## Sn4Ge3Si5 (Cm, no. 8), +2% biaxial strain in the (100) plane
GGA-PBEsol results
V/N: 27.2 Å³/atom

## Mg2ZnO3 (P-3m1, no. 164)
r2SCAN meta-GGA results
V/N: 9.4 Å³/atom

## Ti2NbMoC4 (R3m, no. 160)
MACE-MPA-0 (machine-learned potential) results
V/N: 10.5 Å³/atom

## Se (selenium) (R-3, no. 148)
rev-vdW-DF2 results
V/N: 26.4 Å³/atom
lab value: volume = 27.51 Å³/atom (diffraction)

## IrSi (iridium monosilicide) (P213, no. 198)
MACE-MPA-0 (machine-learned potential) results
V/N: 13.2 Å³/atom
lab value: IrSi (Pnma): volume = 13.99 Å³/atom (diffraction)

## VSnSe2S2 (P3m1, no. 156), -4.5% uniaxial strain along [1-100]
PBE+D3(BJ) results
V/N: 20.7 Å³/atom

## Pt2PdNiSi4 (Pm, no. 6), at 12 GPa
MACE-MPA-0 (machine-learned potential) results
V/N: 13.6 Å³/atom

## PtPd2Ni3Si3 (Pm), -1% biaxial strain in the (001) plane
MACE-MPA-0 (machine-learned potential) results
V/N: 13.0 Å³/atom

## YScAl2N4 (Pmm2, no. 25), Pmm2 order with 46% unlike pairs
GGA-PBEsol results
V/N: 10.7 Å³/atom

## Pb2TiSnO6 (I4mm), +1.5% biaxial strain in the (001) plane
GGA-PBE results
V/N: 14.9 Å³/atom

## ScAlN2 (P4/mmm, no. 123), -2% uniaxial strain along [100]
PET-OMat-S (machine-learned potential) results
V/N: 10.1 Å³/atom

## NbRuB (P-62m, no. 189)
GGA-PBEsol results
V/N: 12.0 Å³/atom

## CuAu-I-type PdMn
GGA-PBEsol results
remark: not the ground state
V/N: 14.6 Å³/atom
lab value: volume = 14.84 Å³/atom (diffraction)

## Li2N2S3O3 (C2, no. 5), +2% uniaxial strain along [100]
PBE+D3 results
V/N: 13.9 Å³/atom

## ZnCdBi4O12 (Pm, no. 6), -1.6% biaxial strain in the (100) plane
PET-OMat-S+D3(BJ) (machine-learned potential) results
V/N: 13.9 Å³/atom

## Ga5P2As2Sb (R3m)
GFN1-xTB (tight binding) results
V/N: 24.3 Å³/atom

## RuCoSi2 (P21, no. 4), -2% biaxial strain in the (001) plane
GGA-PBEsol results
V/N: 11.6 Å³/atom

## Sr2HfTiO6 (P4/mmm, no. 123), at 9 GPa
revPBE results
V/N: 12.8 Å³/atom

## NbMnC (I-4m2, no. 119)
PET-OMat-S (machine-learned potential) results
V/N: 12.6 Å³/atom

## alpha-tin monoxide, +0.8% biaxial strain in the (001) plane
revPBE+D3(BJ) results
V/N: 17.7 Å³/atom
lab value: unstrained SnO (P4/nmm): volume = 17.48 Å³/atom (diffraction)

## Zr3PtS8 (R-3m, no. 166)
PET-MAD-S 1.6 (machine-learned potential) results
V/N: 22.9 Å³/atom

## alpha-cristobalite silica (P41212, no. 92), +2% biaxial strain in the (100) plane
Tersoff (force field) results
V/N: 15.8 Å³/atom
lab value: unstrained SiO2 (P41212): volume = 14.11 Å³/atom (10 K, diffraction)

## CsCl-type MgAu
r2SCAN meta-GGA results
V/N: 17.4 Å³/atom
lab value: volume = 17.31 Å³/atom (diffraction)

## Sc2TiSiO7 (Cm), -3.6% biaxial strain in the (001) plane
rigid-ion Morse (force field) results
V/N: 12.0 Å³/atom

## Ge3Sb4 (P63/m, no. 176)
PET-MAD-S 1.6 (machine-learned potential) results
V/N: 34.0 Å³/atom

## NaLiTa2O6 (Fm-3m, no. 225), at 2.5 GPa
PET-OMat-S (machine-learned potential) results
V/N: 12.4 Å³/atom

## CaBGeN (P4/nmm, no. 129)
GGA-PBEsol results
V/N: 13.8 Å³/atom

## SnGe6Si (P3m1)
PET-OMat-S (machine-learned potential) results
V/N: 25.0 Å³/atom

## TiMoRu2 (P4/mmm, no. 123)
GGA-PBEsol results
V/N: 14.2 Å³/atom

## Hf3Pt (P63/mmc, no. 194), at 10 GPa
GGA-PBEsol results
V/N: 18.0 Å³/atom

## TaNb2CN2 (Immm), +1.5% uniaxial strain along [010]
GGA-PBEsol results
V/N: 10.8 Å³/atom

## Pb2SeTe (P3m1, no. 156)
vdW-DF-C09 results
V/N: 39.0 Å³/atom